When Cu₅Ir (space group C2/m) is calculated with vdW-DF, the atomic volume is 13.2 A^3/atom.
When GaIn₂P₂As (space group Imm2) is calculated with PET-OMAD-S+D3(BJ) (machine-learned potential), the atomic volume is 23.7 A^3/atom.
We ran PET-OMat-S (machine-learned potential) on tungsten phosphide (WP) (space group P6̄m2) and found that its atomic volume is 14.6 A^3/atom. In experiments on WP (Pnma), the volume is 14.39 Å³/atom (diffraction).
We ran SevenNet-l3i5 (machine-learned potential) on ordered Mg₀.₂Zn₀.₈Se₀.₆Te₀.₄ (space group R3m) and found that its atomic volume is 26.8 A^3/atom.
When NbNa₃S₄ (space group I4̄3m) is calculated with GGA-PBEsol, the atomic volume is 22.1 A^3/atom.
When Cu₂Mg₃P₂S (space group P4/mmm) is calculated with AM05, the atomic volume is 15.9 A^3/atom.
When Bi2Te3-type indium(III) telluride (space group R3̄m) is calculated with LDA, the atomic volume is 29.3 A^3/atom. Experiment gives In2Te3 (F-43m) a volume of 35.18 Å³/atom (diffraction).
We ran LDA on AlIn₂N₃ (space group Immm) and found that its atomic volume is 11.1 A^3/atom.